| Formula | Symmetry | System | Theory | Remark | Result | experiment |
|---|---|---|---|---|---|---|
| K2Li2PtO4 | C2/m | - | r²SCAN | without LO-TO splitting | top zone-centre optical mode 714 cm-1 | - |
| RbO2Cl | Cmcm | shear strain of +5.4% between the [001] and [100] directions | PBEsol+D3(BJ) | without LO-TO splitting | top zone-centre optical mode 824 cm-1 | - |
| W2Al2SO7 | Imm2 | - | PET-OMAD-S (machine-learned potential) | - | highest Γ-point phonon frequency of the simulation cell 807.0 cm-1 | - |
| RbSnH2 | C2 | - | r²SCAN | - | total (electronic + ionic) dielectric constant 5.7 | - |
| ZnYScAl | F-43m | - | rSCAN | - | E_form -0.45 eV atom⁻¹ | - |
| Cs2AgCl7 | I4/mmm | +2.4% [001] uniaxial strain, lateral dimensions fixed | DD-RSH-CAM | - | theoretical minimum direct band gap 2.609 eV | - |
| rock-salt gallium(III) nitride | Fm-3m | -3% isotropic strain within the (111) plane | GFN1-xTB (tight binding) | - | atomic volume 10.6 Å³/atom | unstrained GaN (P63mc): volume = 11.52 Å³/atom (diffraction) |
| ordered Hg0.25Zn0.75S0.25Te0.75 | R3m | - | GGA-PBEsol | - | G_Hill 20.03 GPa; VRH-averaged elastic modulus E 53.10 GPa; single-crystal elastic constant C11 77.58 GPa; single-crystal elastic constant C12 35.89 GPa; single-crystal elastic constant C13 33.25 GPa; single-crystal elastic constant C33 97.27 GPa | - |